Calculated properties

* Ta2Ir2Au (P4/mbm): DFT-PBEsol compression modulus 250 GPa
* In3Ga4Ge2 (P-62m): DFT-PBEsol compression modulus 59 GPa
* tetragonal ordered CdS0.5Te0.5 (I-42d, #122): hybrid DFT (HSE06) compression modulus 48 GPa
* trigonal Al6 Cu1 Ni1 Ti4 (P-3m1, #164): EAM (force field) (remark: doubtful: it relaxed to a cell whose proportions differ from the given one's by over 8%) compression modulus 81 GPa
* hexagonal Ga2 Pt3 Sr1 (P6/mmm, #191): DFT (r2SCAN) compression modulus 142 GPa
* Rh3Cu (R-3m): MACE-MPA-0 (machine-learned potential) compression modulus 222 GPa
* hexagonal Ga3 Sr2 Zn6 (P-62m, #189): MACE-MPA-0 (machine-learned potential) compression modulus 42 GPa
* monoclinic C3 N6 Y2 (C2/m, #12): DFT-PBEsol compression modulus 109 GPa
* tetragonal La1 Mo1 N2 (P4/mmm, #123): DFT-PBEsol (remark: doubtful: it relaxed to a cell whose proportions differ from the given one's by over 8%) compression modulus 196 GPa
* Ge3Si3C8 (R3m): GFN1-xTB (tight binding) compression modulus 213 GPa
* tetragonal Mo1 Nb1 V2 (P4/mmm, #123): PET-OMAD-S (machine-learned potential) compression modulus 179 GPa
* tetragonal Nb1 Ru3 Ta1 Ti1 (P4mm, #99): PET-MAD-S 1.6 (machine-learned potential) compression modulus 180 GPa
* orthorhombic ordered Mg3Si0.5Ge1.5 (Amm2, #38): PET-OMAD-S (machine-learned potential) compression modulus 54 GPa
* tetragonal Al5 Co4 V1 (P4/mmm, #123): SevenNet-0 (machine-learned potential) compression modulus 175 GPa
* cubic Cd1 F6 Ni1 Rb2 (Fm-3m, #225): DFT (r2SCAN) (remark: not the ground state) compression modulus 76 GPa
* SrZnO2 (P3121): rigid-ion Morse (force field) compression modulus 87 GPa
* tetragonal Pt1 Si2 V2 (P4/mbm, #127): DFT-PBEsol compression modulus 208 GPa
* orthorhombic Ba3 Os1 P6 Rh3 Ru2 (F222, #22): DFT-PBEsol compression modulus 102 GPa
* rhombohedral BiI3: rVV10 compression modulus 14 GPa [measured: bulk modulus 14 GPa (trigonal layered R-3, synchrotron XRD in diamond anvil cell)]
* tetragonal Hf1 N5 Nb4 (I4/m, #87): SevenNet-l3i5 (machine-learned potential) compression modulus 286 GPa
* La2YAg6Al6 (Fmmm): PET-OMat-S (machine-learned potential) compression modulus 76 GPa
* MgCdSe2 (Cm): DFT (r2SCAN) compression modulus 51 GPa
* rock-salt InN (Fm-3m): DFT (r2SCAN) compression modulus 186 GPa [measured: bulk modulus 163 GPa (rock-salt, high-pressure phase, zero-pressure value, energy-dispersive XRD)]
* trigonal Ag1 F6 Fr1 Sn1 (P312, #149): HISS compression modulus 20 GPa